## NiZnLaGe2 (I-4m2, #119), gold atom occupying a zinc lattice site, 1 in every 5 substituted
DFT (PBEsol) results
density of states within about 0.4 eV of the Fermi level: 0.383 states/eV per atom

## ordered Ge0.75Si0.25 (P3m1, #156)
DFT (r2SCAN) results
lattice constant a: 3.957 Å
lattice constant c: 26.01 Å

## In5Ag4 (C2/m, #12), (100) surface plane, d_slab = 10.0 Å
hybrid DFT (HSE06) results
remark: doubtful: it includes the strain energy of another functional's geometry
surface energy: 0.44 J/m2

## La4SbP2Se (P2/m)
DFT (r2SCAN) results
density of states within about 0.4 eV of the Fermi level: 0.306 states/eV per atom

## Mg2K2Si2O7 (P-31m, #162), neutral silicon vacancy, supercell size: 39 atoms
hybrid DFT (HSE06) results
computed widest gap near the Fermi level: 2.944 eV
computed gap between filled and empty levels: 0.000 eV
net spin moment of the cell: 4 μB
largest spin moment on one atom: 0.900 μB

## ordered GaSe0.5S0.5 (R3m, #160), sheet, layer count 2
r2SCAN+D3(BJ) results
electron effective mass: 0.43 m_e

## Mg2HgZnSe4 (I-42m)
DFT (PBEsol) results
electron effective mass: 0.11 m_e

## Hf2Ti3C2N3 (R-3m, #166), tin atom occupying a hafnium lattice site, 1 in every 8 substituted
SCAN+rVV10 results
remark: doubtful: it includes the strain energy of another functional's geometry
substitution energy: 6.55 eV

## chromium aluminium carbide MAX phase, rhenium atom occupying an aluminum lattice site, 1 in every 8 substituted
r2SCAN+rVV10 results
remark: doubtful: the cells may be in different spin or electronic states, so their differences needn't come from the stated change
substitution energy: 0.08 eV

## Sn8Ge4PbSi3 (Pm, #6)
PET-OMat-S (machine-learned potential) results
volume: 30.4 Å³/atom

## Cd2Zn2S3Se (R3m), (11-20) surface, 4.0 Å film
hybrid DFT (HSE06) results
computed band gap: 3.27 eV

## ordered Cs0.5K0.5Mg0.5Cd0.5Sb (Pmm2, #25)
hybrid DFT (HSE06) results
lattice constant a: 4.857 Å
lattice constant b: 4.864 Å
lattice constant c: 8.967 Å
density: 4.330 g/cm³
mean distance to the nearest neighbour: 3.198 Å
mean distance from K to its 8 nearest neighbours: 3.672 Å

## Al2InNP2 (Imm2, #44), (100) surface plane, d_slab = 5.6 Å
vdW-DF2 results
electron affinity: 4.37 eV

## Cu3Ag7 (P4/mmm, #123), (110) surface plane, d_slab = 8.1 Å
hybrid DFT (HSE06) results
work function: 4.08 eV

## BaAs3 (C2/m)
hybrid DFT (HSE06) results
density: 5.342 g/cm³
mean distance to the nearest neighbour: 2.644 Å
lattice constant a: 12.03 Å
lattice constant b: 8.065 Å
lattice constant c: 5.052 Å
β of the conventional cell: 113.3 °
observed: a = 10.162 Å (quoted crystal data, on the paper's own axes)

## FeLa2LiO6 (R-3, #148), lead atom occupying an iron lattice site, 1 in every 4 substituted
DFT (r2SCAN) results
remark: not the ground state
lattice constant a: 5.546 Å
lattice constant c: 13.30 Å
mean distance from the doped site to its 6 nearest neighbours: 2.110 Å
change in volume per atom: 5.313 %